DFT results

DFT (PBEsol) gives SnSi4C5 (P3m1) (+3% uniaxial strain along [11-20]) a volume of 11.6 Å³ per atom.

PET-OMat-S (machine-learned potential) gives tetragonal copper manganese antimonide (CuMnSb) (I-4m2, tetragonal) (-3% [100] uniaxial strain) a volume of 18.8 Å³ per atom.

DFT (PBE) gives an atomically thin sheet of ordered ReS1.5Se0.5 (cell parameters taken from W2S3Se) a DOS within ~0.2 eV of EF of 0.349 states/eV per atom.

GLLB-SC gives tetragonal ordered CuGa0.5Al0.5Se2 (I-4, tetragonal) (-1.5% [100] uniaxial strain) a mh* (harmonic average over directions) of 0.299 m_e.

DFT (PBEsol) predicts that monoclinic magnesium cadmium zinc oxide (Mg2CdZn3O6) (Cm, monoclinic) has a shortest Cd–neighbor distance in the first coordination shell of 2.143 Å and a longest Cd bond length in the first coordination shell of 2.164 Å.

revPBE gives InGaAlP3 (Imm2) (+3% biaxial strain in the (001) plane, other dimensions held) a mh* (harmonic average over directions) of 0.198 m_e, an energy difference ΔE with respect to the unstrained lattice of 18.71 meV/atom and an average of the two in-plane principal stresses (tension taken as positive) of 4.157 GPa.

HSE03 gives KLaHfTiO6 (F-43m) (at 6 GPa) a calculated band gap of 3.66 eV.

Experimentally, ZrAg (P4/nmm) has a volume of 19.85 Å³/atom (diffraction). DFT-LDA gives ZrAg (Pm-3m) a volume of 19.0 Å³ per atom.